Computed values

rev-vdW-DF2 predicts that Hf1 Ir1 Sb1 [P-62m] has a total magnetic moment per atom of 0.00 μ_B/atom.
r2SCAN predicts that N8 P2 Th3 Zn1 [P-3] has a total magnetic moment per atom of 0.00 μ_B/atom.
PBE gives Cl2 Ni1 O2 Sr2 [I4/mmm] a total magnetic moment per atom of 0.13 μ_B/atom.
r2SCAN gives Li1 N2 Ta1 [P-3m1] a total magnetic moment per atom of 0.00 μ_B/atom.
r2SCAN predicts that Cd1 Gd1 Pt1 [P-62m] has a total magnetic moment per atom of 2.49 μ_B/atom.
r2SCAN gives CdCl2-type NiO₂ a total magnetic moment per atom of 0.00 μ_B/atom.
r²SCAN+U gives Ge1 Mn3 O5 [C222] a total magnetic moment per atom of 0.00 μ_B/atom.
PBE predicts that B4 La1 Ru4 [P4₂/n] has a total magnetic moment per atom of 0.00 μ_B/atom.
PBE gives Pt1 Sb1 Si1 [P2₁3] a total magnetic moment per atom of 0.00 μ_B/atom.
r²SCAN+rVV10 predicts that Br1 Rh1 Te1 [P3m1] has a total magnetic moment per atom of 0.00 μ_B/atom.
r2SCAN predicts that Cu2 Ni1 Zn1 [I-4m2] has a total magnetic moment per atom of 0.00 μ_B/atom.
r²SCAN+rVV10 gives TlBiO2 [I-4] a total magnetic moment per atom of 0.00 μ_B/atom.
r2SCAN predicts that Nb3W [Pm-3n] has a total magnetic moment per atom of 0.00 μ_B/atom.
r2SCAN gives Hg2 K1 [Fd-3m] a total magnetic moment per atom of 0.00 μ_B/atom.
Measurements on BaRuO3 (3C cubic perovskite, Pm-3m) find a saturation moment per atom of 0.16 μB. PBE gives 4H-BaRuO₃ [P6₃/mmc] a total magnetic moment per atom of 0.00 μ_B/atom.
r2SCAN predicts that Sb1 Ti3 [Pm-3m] has a total magnetic moment per atom of 0.00 μ_B/atom.
r2SCAN predicts that Ge3 Sc1 Y1 [C222₁] has a total magnetic moment per atom of 0.00 μ_B/atom.
r2SCAN predicts that Ca1 H4 Zn1 [Cmcm] has a total magnetic moment per atom of 0.00 μ_B/atom.
r2SCAN gives Cs1 Li3 Se4 Zn2 [Imm2] a total magnetic moment per atom of 0.00 μ_B/atom.
PBE gives Al1 Sn1 Ti6 [P-6m2] a total magnetic moment per atom of 0.00 μ_B/atom.
r2SCAN predicts that Al9 K1 O14 [P2₁/c] has a total magnetic moment per atom of 0.00 μ_B/atom.
r2SCAN predicts that SrRh6Sb4 [P-6m2] has a total magnetic moment per atom of 0.00 μ_B/atom.
r²SCAN+U gives Ca2 Ir1 Ni1 O6 [P2₁/c] a total magnetic moment per atom of 0.00 μ_B/atom.
r²SCAN+U gives Mn4 O5 Sr1 [C2] a total magnetic moment per atom of 0.50 μ_B/atom.
r²SCAN+U+rVV10 predicts that Cl1 Fe2 H1 O3 [Pmn2₁] has a total magnetic moment per atom of 0.00 μ_B/atom.
r2SCAN gives Ba1 Br2 Cl1 Li1 [Cmcm] a total magnetic moment per atom of 0.00 μ_B/atom.
r2SCAN gives B2 Ti1 Zr1 [Pmn2₁] a total magnetic moment per atom of 0.00 μ_B/atom.
r²SCAN+rVV10 gives Au2 Cu1 Rb3 S3 [P2₁/m] a total magnetic moment per atom of 0.00 μ_B/atom.
rev-vdW-DF2 gives Ag2 Br6 Pt1 [R-3] a total magnetic moment per atom of 0.00 μ_B/atom.
r²SCAN+rVV10 gives Lu1 Mg3 Rb1 Se5 [P6₃mc] a total magnetic moment per atom of 0.00 μ_B/atom.
PBE predicts that LiOs2P2 [I4/mmm] has a total magnetic moment per atom of 0.00 μ_B/atom.
r2SCAN gives Ir1 O6 Rh2 [P4₂/mnm] (remark: the magnetic order is undecided) a total magnetic moment per atom of 0.05 μ_B/atom.